crystal  space group  functional  remark  ΔHf [eV per atom]  expt.
Li3NiCoMnO6  C2, no. 5  optB86b-vdW  -  -1.8  -
demicheleite-(Cl) (bismuth thiochloride)  -  revPBE  it relaxed far from the starting structure  -0.6  formation enthalpy = -207.5 kJ/mol (powder, 298 K, decomposition pressure measurements)